{"formula": "Nd2MgHfO6", "sg": "P21/c, no. 14", "xc": "HSE06 hybrid DFT", "remark": "4f levels left out", "calculated Eg [eV]": 6.14}
{"formula": "ZnBeAlPN4", "sg": "I-4, no. 82", "xc": "DD-r2SCANH with spin-orbit coupling", "calculated Eg [eV]": 5.10}
{"formula": "Rb2BaCa2ThO6", "sg": "C2/m", "xc": "HSEsol", "calculated Eg [eV]": 4.40}
{"formula": "CeZr2N4", "sg": "Cmcm, no. 63", "xc": "r2SCAN meta-GGA", "calculated Eg [eV]": 0.00}
{"formula": "indium antimonate", "sg": "I41md, no. 109", "xc": "HSE06 hybrid DFT", "calculated Eg [eV]": 2.21}
{"formula": "K2(SH)(SeH)", "sg": "Pm, no. 6", "xc": "HSE06 hybrid DFT", "calculated Eg [eV]": 3.99}
{"formula": "GdAg7HgSn3Te4Se8", "sg": "P1", "xc": "HSE06 hybrid DFT", "calculated Eg [eV]": 1.07}
{"formula": "cubic perovskite caesium magnesium chloride", "xc": "HSE06 hybrid DFT", "calculated Eg [eV]": 5.63, "experiment": "CsMgCl3 (P63/mmc): band gap 8.5 eV"}
{"formula": "Cd3MoN4", "sg": "I-42m, no. 121", "xc": "r2SCAN meta-GGA", "calculated Eg [eV]": 1.47}
{"formula": "MgTi2O4", "sg": "Cmcm", "xc": "DFT (PBEsol)", "calculated Eg [eV]": 0.00}
{"formula": "K4(PO4)(OH)", "sg": "P213", "xc": "r2SCAN meta-GGA", "calculated Eg [eV]": 4.00}
{"formula": "ScMg2Rh3", "sg": "P-3m1, no. 164", "xc": "r2SCAN meta-GGA", "calculated Eg [eV]": 0.00}
{"formula": "GaAlIr2Te8", "sg": "P2/m, no. 10", "xc": "r2SCAN+rVV10", "calculated Eg [eV]": 0.00}
{"formula": "MgZnSe2", "sg": "Pna21", "xc": "r2SCAN+rVV10", "calculated Eg [eV]": 2.65}
{"formula": "Mg5Zn2O7", "sg": "R-3m, no. 166", "xc": "HSE06 hybrid DFT", "calculated Eg [eV]": 4.37}
{"formula": "magnesium gallium oxide", "sg": "P4122, no. 91", "xc": "HSE06 hybrid DFT", "calculated Eg [eV]": 4.72}
{"formula": "dicesium telluride", "sg": "Pnma, no. 62", "xc": "HSEsol", "calculated Eg [eV]": 2.56, "experiment": "band gap 3.3 eV"}
{"formula": "Zr5Ge3", "sg": "Pnma, no. 62", "xc": "r2SCAN meta-GGA", "calculated Eg [eV]": 0.00, "experiment": "Zr5Ge3 (P63/mcm): band gap 0 eV (metallic, no gap)"}
{"formula": "K2LiLuH6", "sg": "Fm-3m, no. 225", "xc": "HSE06 hybrid DFT", "calculated Eg [eV]": 3.87}
{"formula": "MgSe", "sg": "Cmcm", "xc": "HSE06 hybrid DFT", "calculated Eg [eV]": 2.66, "experiment": "MgSe (zinc blende, F-43m): band gap 4.05 eV (300 K)"}
{"formula": "PrCdPSe", "sg": "P3m1, no. 156", "xc": "DD-r2SCANH", "remark": "4f levels left out", "calculated Eg [eV]": 1.88}
{"formula": "L12 ZrIr3", "xc": "r2SCAN meta-GGA", "calculated Eg [eV]": 0.00}
{"formula": "Ag4TiSiS6", "sg": "P3", "xc": "r2SCAN meta-GGA", "calculated Eg [eV]": 0.45}
{"formula": "Re4As6S3", "sg": "R3m, no. 160", "xc": "r2SCAN+rVV10", "calculated Eg [eV]": 0.00}
{"formula": "zirconium titanate", "sg": "I-4m2, no. 119", "xc": "HSE06 hybrid DFT", "calculated Eg [eV]": 3.73, "experiment": "ZrTiO4 (alloy, Pbcn): band gap 3.65 eV (diffuse reflectance at room temperature)"}
{"formula": "SrPd2Bi2", "sg": "P4/nmm", "xc": "r2SCAN meta-GGA", "calculated Eg [eV]": 0.00, "experiment": "band gap 0 eV (CaBe2Ge2 type, a metal, no gap)"}
{"formula": "Hg3Zr2Ti3Br10", "sg": "Cm, no. 8", "xc": "HSE06 hybrid DFT", "calculated Eg [eV]": 1.07}
{"formula": "AuVO3", "sg": "Pbcm, no. 57", "xc": "HSE06 with spin-orbit coupling", "calculated Eg [eV]": 0.95}
{"formula": "GaAl2Se3", "sg": "P-3c1", "xc": "G0W0 with spin-orbit coupling", "calculated Eg [eV]": 2.60}
{"formula": "KCuZrTeSe2", "sg": "Cmcm, no. 63", "xc": "HSE06 hybrid DFT", "calculated Eg [eV]": 0.45}
{"formula": "CsTa16C8P4Se8", "sg": "P-6m2, no. 187", "xc": "r2SCAN meta-GGA", "calculated Eg [eV]": 0.00}
{"formula": "alpha-PbO2-type GeO2", "sg": "Pbcn", "xc": "HSE06 hybrid DFT", "calculated Eg [eV]": 3.90, "experiment": "GeO2 (rutile, P42/mnm): band gap 4.68 eV"}